[r²SCAN] SnSi3C2Ge2 in Pm, monoclinic, under an applied pressure of 20 GPa: volume = 13.6 Å³ per atom
[PET-OMat-S (machine-learned potential)] TiV2WN4 in Pmm2, orthorhombic, -0.8% (001) biaxial strain: volume = 9.2 Å³ per atom
[GGA-PBEsol] CaZn5O6 in R3, rhombohedral: lowest optical phonon at the zone centre (negative if imaginary) = 95.90 cm⁻¹
[PET-OMat-S (machine-learned potential)] TiAl in P-6m2, hexagonal, +2% (0001) biaxial strain (remark: without LO-TO splitting): highest zone-center phonon = 339 cm⁻¹
[PET-OMat-S (machine-learned potential)] In4PAs2Sb in Pmm2, orthorhombic, +2.4% (001) biaxial strain: energy relative to the unstrained cell = 6.818 meV/atom, mean in-plane stress, positive in tension = 1.478 GPa
[PW91] FeCo2 in I4/mmm, tetragonal: density of states within about 0.2 eV of the Fermi level = 0.793 states/eV per atom, mean Fermi velocity = 3.759 10⁵ m/s, spin polarisation near the Fermi level = -50.92 %, largest spin moment on one atom = 2.558 μB
[WC] C2GeSi in C2/m: density of states within about 0.2 eV of the Fermi level = 0.240 states/eV per atom
[WC] SnSi2 in Imma, orthorhombic: computed band gap = 0.00 eV
[PET-OMAD-S (machine-learned potential)] Cu3SbP2Cl2 in Fmm2: lowest optical phonon at the zone centre (negative if imaginary) = -46.12 cm⁻¹
[GGA-PBEsol] ordered Hg0.5Zn0.5Te in P3m1, trigonal: formation energy = -0.23 eV per atom
[optB88-vdW] AuPd9In2 in Cmmm, orthorhombic, under an applied pressure of 6 GPa (remark: doubtful): density of states within about 0.4 eV of the Fermi level = 0.731 states/eV per atom
[MACE-MPA-0 (machine-learned potential)] Cs6AuCuO2 in P-6m2, hexagonal: volume = 39.4 Å³ per atom
[SCAN] MgHfSc2 in Pmm2, orthorhombic, under an applied pressure of 8 GPa: computed band gap = 0.00 eV
[GGA-PBE] NbMoO5 in Amm2, orthorhombic, under an applied pressure of 6 GPa: magnetic moment = 0.09 μB per atom
[r²SCAN] Mo2SSe3, sheet, +0.8% biaxial strain in its plane (remark: doubtful): electron affinity = 4.40 eV
[r2SCAN+rVV10] Ga2B2N3As in Pmm2, orthorhombic, under an applied pressure of 2 GPa: electron effective mass = 0.28 electron masses
[DFT-LDA] Hf2SeSF4 in P4/mmm: computed band gap = 1.07 eV
[MACE-MPA-0 (machine-learned potential)] RuIrO4 in Cmmm, orthorhombic: volume = 11.0 Å³ per atom
[DFT-LDA] ordered ZnSe0.5Te0.5 in P3m1, trigonal: formation energy = -0.50 eV per atom
[rev-vdW-DF2] Ta5VC6 in Pmmm, orthorhombic: density of states within about 0.4 eV of the Fermi level = 0.402 states/eV per atom
[GGA-PBEsol] Mo3Fe3In2 in R-3m, rhombohedral: magnetic moment = 0.55 μB per atom
[r²SCAN] Ag5CuSn2 in Pm, monoclinic, +2% strain applied along the [010] axis: volume = 18.2 Å³ per atom
[GFN1-xTB (tight binding)] PtSe in P42/m: volume = 19.8 Å³ per atom
[GGA-PBEsol] 4H-SiC, under an applied pressure of 3 GPa: volume = 10.2 Å³ per atom; vs experimental value: SiC (51-layer polytype, R3m) at ambient pressure: volume = 10.34 Å³/atom (diffraction)
[DFT-LDA] Au in Fm-3m: volume = 16.8 Å³ per atom; vs experimental value: volume = 16.88 Å³/atom (293 K, diffraction)
[GGA-PBEsol] TiMoSe4 in Imma, orthorhombic: formation energy = -0.74 eV per atom
[r²SCAN] ordered Cs0.5K0.5 in Pm-3m, cubic, -3% (001) biaxial strain (remark: without LO-TO splitting): highest zone-center phonon = 58 cm⁻¹
[WC] Ni3Ga4 in C2/m: computed band gap = 0.00 eV
[DFT-LDA] Zr2Ni2GeSi in Pmn21, on the lattice of Ti2Ni2GeSi: computed band gap = 0.00 eV
[r²SCAN] Sr4Fe4O11 in Cmmm, orthorhombic, -2% strain applied along the [001] axis: longest distance from Sr to its first shell of neighbours = 2.978 Å, mean transverse strain = 0.491 %
[DFT-LDA] InS in C2/m, monoclinic: shear modulus (Hill average) = 21.38 GPa, Young's modulus (Hill average) = 54.66 GPa, Poisson's ratio (Hill average) = 0.279
[GGA-PBE] SrNi2As2 in P4/nmm, tetragonal: volume = 17.7 Å³ per atom